How well do first-principles methods describe MnP-type CrP (Pnma)?

Volume
- calculated, SevenNet-0 (machine-learned potential): 12.19 Å³/atom
- calculated, LDA: 11.48 Å³/atom
- calculated, PBE: 12.13 Å³/atom
- calculated, PET-OMat-S (machine-learned potential): 12.18 Å³/atom
- calculated, r2SCAN: 11.97 Å³/atom
- calculated, SevenNet-l3i5 (machine-learned potential): 12.14 Å³/atom
- calculated, PET-OMAD-S (machine-learned potential): 11.72 Å³/atom
- calculated, MACE-MPA-0 (machine-learned potential): 12.22 Å³/atom
- calculated, PBEsol: 11.73 Å³/atom
- calculated, RPBE: 12.41 Å³/atom
- lab: 12.47 Å³/atom (diffraction)

Density
- calculated, PBEsol: 5.872 g/cm³
- calculated, PBE: 5.68 g/cm³
- calculated, LDA: 5.99 g/cm³
- lab: 5.484 g/cm³ (X-ray)
- lab: 5.49 g/cm³ (theoretical density)

Formation energy
- calculated, r2SCAN: -0.432 eV/atom
- calculated, MACE-MPA-0 (machine-learned potential): -0.563 eV/atom
- calculated, PBE: -0.556 eV/atom
- calculated, LDA: -0.676 eV/atom
- calculated, PET-OMat-S (machine-learned potential): -0.565 eV/atom
- calculated, SevenNet-0 (machine-learned potential): -0.629 eV/atom
- calculated, SevenNet-l3i5 (machine-learned potential): -0.611 eV/atom
- calculated, PBEsol: -0.652 eV/atom
- lab: -106.7 kJ/mol, or -0.5529 eV/atom (formation enthalpy, 298 K, relative to red phosphorus)